WTa₈ [I4/mmm, tetragonal], shear strain of +5.4% between the [100] and [001] directions; EAM (force field); ΔE vs. the undeformed cell 14.53 meV atom⁻¹; shear component of the stress tensor 4.864 GPa
Cr₃U₂Si [P6₃/mmc, hexagonal]; rev-vdW-DF2; electronic density of states near the Fermi level (within about 0.4 eV) 1.532 states/eV per atom
Rh₂I₅Br [Cm, monoclinic]; rev-vdW-DF2; formation energy from the elements -0.59 eV/atom
Xe [P6₃/mmc, hexagonal], P = 4 GPa; DD-RSH-CAM; calculated smallest direct gap 9.458 eV; vs experiment: Xe (Fm-3m) at ambient pressure: optical gap 8.36 eV (n=1 exciton in VUV absorption)
ScYLi₂Se₄ [P2/m, monoclinic]; PBE0; calculated smallest direct gap 2.812 eV
GaNi₂Fe [P4/mmm, tetragonal]; PBEsol+DMFT; maximum long-time d-shell magnetic moment in the paramagnetic phase 2.102 μ_B; largest instantaneous d-electron local moment 2.444 μ_B
monoclinic Al₂SrO₄, -0.5% isotropic strain within the (010) plane; r2SCAN; threshold energy for strong absorption (10 per micrometer) 6.408 eV; reflectivity at 589 nm 6.350 %; real part of the complex refractive index at 589 nm 1.674; k at 589 nm 0.000; real part of the complex refractive index at 193 nm 1.998; k at 193 nm 0.155; vs experiment: unstrained Al2SrO4 (P21): refractive index 1.649 (at 589 nm, least principal value)
Ti₂LaBaS₅ [P4/mmm, tetragonal]; r2SCAN; mass density 4.436 g/cm³; mean nearest-neighbour distance 2.552 angstrom; unit-cell edge length a 4.777 angstrom; c-axis lattice parameter 8.731 angstrom; avg. NN distance at the S site (2 neighbors) 2.385 angstrom
Ir₇Nb₅ [Pmm2, orthorhombic], +3.6% isotropic strain within the (001) plane; r2SCAN; first-shell Ir bond distance (max.) 3.080 angstrom; strain perpendicular to the (001) plane -3.800 %
Sr2HgSn [P4/mmm], P4/mmm order with 67% unlike pairs; RPA@r2SCAN; relative energy E_rel (reference: Fm3̄m ordering) 70.17 meV atom⁻¹
Pd₃MoSi₅ [P3m1, trigonal]; PET-OMat-S (machine-learned potential) (remark: without LO-TO splitting); highest phonon wavenumber at q = 0 (without LO–TO splitting) 345 cm⁻¹
In₅P₂As₂Sb [C2, monoclinic]; PBEsol; compression modulus 56 GPa
Al₂YLaO₆ [Imm2, orthorhombic]; r2SCAN; cell volume per atom 10.5 Å^3/atom
Ag4SeF2 [I4/mmm]; r2SCAN+D3(BJ); cell volume per atom 20.3 Å^3/atom
Li2YAsO4 [P2/m]; MACE-MPA-0 (machine-learned potential); formation energy from the elements -2.15 eV/atom
K₆O₂ClBr [Cmmm, orthorhombic]; LDA (remark: doubtful: it includes the strain energy of another functional's geometry); formation energy from the elements -1.57 eV/atom
AlInSe₂ [P4/mmm, tetragonal]; PET-OMat-S (machine-learned potential); cell volume per atom 23.5 Å^3/atom
NiCo [C2/m, monoclinic]; PBEsol; formation energy from the elements 0.01 eV/atom
BiAgRbCs [Amm2, orthorhombic]; PET-MAD-S 1.6 (machine-learned potential) (remark: without LO-TO splitting); highest phonon wavenumber at q = 0 (without LO–TO splitting) 163 cm⁻¹
2H-SiC [P6₃mc, hexagonal], B4-type starting model; r2SCAN; mass density 3.221 g/cm³; mean nearest-neighbour distance 1.883 angstrom; unit-cell edge length a 3.075 angstrom; c-axis lattice parameter 5.048 angstrom; minimum distance from Si to any other atom 1.883 angstrom; vs experiment: density 3.18 g/cm³ (α (2H), single crystal, whiskers), a = 3.082, c = 5.039 Å (α, hexagonal)
Sc2NAs [R-3m]; PBEsol; electronic density of states near the Fermi level (within about 0.2 eV) 0.407 states/eV per atom; Fermi velocity averaged over the Fermi surface 4.625 10⁵ m/s; isotropic shear modulus μ (Hill approximation) 52.69 GPa; VRH-averaged elastic modulus E 140.2 GPa; elastic constant C11 179.8 GPa; elastic constant C12 100.0 GPa
CuPtNiGa [P4/nmm], on the lattice of PtAuNiGa; HSE06; electronic density of states near the Fermi level (within about 0.2 eV) 0.323 states/eV per atom
HgBa₂Se₂F₂ [P4̄m2, tetragonal]; WC; calculated smallest direct gap 1.252 eV
In4GaAs5 [I-4]; SevenNet-l3i5+D3(BJ) (machine-learned potential); formation energy from the elements -0.20 eV/atom
RhThAs [F4̄3m, cubic]; TM; median energy of optical transitions 2.810 eV
UGeS [P4/nmm, tetragonal]; HSE06; net magnetization 0.70 Bohr magnetons per atom
Mn8Co10NiPd [I4/mmm]; PBEsol; unit-cell edge length a 3.952 angstrom; c-axis lattice parameter 28.56 angstrom; mass density 8.887 g/cm³; mean nearest-neighbour distance 2.415 angstrom; shortest Co–X distance (X in the first shell) 2.369 angstrom; first-shell Co bond distance (max.) 2.817 angstrom
Fe₆TiGe₄Si₂ [P6/mmm, hexagonal], uniaxial [11̄00] strain of -1.5%; HSE06; net magnetization 0.00 Bohr magnetons per atom
SnSi₂O₆ [C222, orthorhombic], +2.4% isotropic strain within the (001) plane; r2SCAN; first-shell O bond distance (max.) 1.617 angstrom; strain perpendicular to the (001) plane -3.288 %
MoSnS₄ [Pmma, orthorhombic], -0.8% isotropic strain within the (010) plane; optB88-vdW; electronic density of states near the Fermi level (within about 0.4 eV) 0.339 states/eV per atom
C₁₂H₄N₄S₃ [Pna2₁, orthorhombic], P = 4.5 GPa; MACE-MPA-0+D3(BJ) (machine-learned potential) (remark: without LO-TO splitting); highest phonon wavenumber at q = 0 (without LO–TO splitting) 3179 cm⁻¹
Ni₃PdB₂ [Fmm2, orthorhombic], uniaxial [100] strain of -1%; MACE-MPA-0 (machine-learned potential); cell volume per atom 9.6 Å^3/atom